Computed values

Compound & Space group & lab value & Theory & Result \\
\hline
Li5PS & P63/mmc & - & HSE06 & computed smallest direct gap 3.14 eV \\
lithium silver fluoride Li$_2$AgF$_3$ & P$\bar{3}$m1 & - & HSE06 & computed smallest direct gap 4.36 eV \\
Mg$_2$BN$_2$Br & R$\bar{3}$m & - & HSE06 & computed smallest direct gap 4.19 eV; computed SOC-corrected band gap 3.92 eV \\
rubidium aluminum phosphide RbAlP & C2/m & - & HSE06 & computed smallest direct gap 1.61 eV \\
Ca₃AsBr₃ & Pm3̄m, No. 221 & - & HSE06 & computed smallest direct gap 2.53 eV; computed SOC-corrected band gap 2.45 eV \\
pavonite (AgBi$_3$S$_5$) & - & band gap = 0.6 eV (polycrystal, 295 K, diffuse reflectance absorption edge), density = 6.79 g/cm³ (pavonite, X-ray density from cell) & HSE06 & computed smallest direct gap 1.20 eV; calculated density 6.57 g cm⁻³; E$_{compound}$ − E$_{competing}$ phases -1 meV/atom \\
cubic Li$_3$Bi & - & band gap = 0.7 eV (thermal gap) & HSE06 & computed smallest direct gap 1.55 eV; computed SOC-corrected band gap 0.20 eV \\
GeSeS & I2$_1$2$_1$2$_1$ & - & HSE06 & computed smallest direct gap 2.99 eV; computed SOC-corrected band gap 2.84 eV \\
triclinic Mg$_2$B$_2$O$_5$ & - & - & HSE06 & computed smallest direct gap 7.26 eV \\
K2NaCl3 & P-3m1 & - & r2SCAN+rVV10 & computed smallest direct gap 5.76 eV \\
cesium beryllium scandium selenide CsBeScSe$_3$ & Cmcm & - & HSE06 & computed smallest direct gap 2.63 eV \\
lithium nickel fluoride Li$_2$Ni$_3$F$_8$ & P4$_3$32 & - & r2SCAN+U & computed smallest direct gap 4.95 eV \\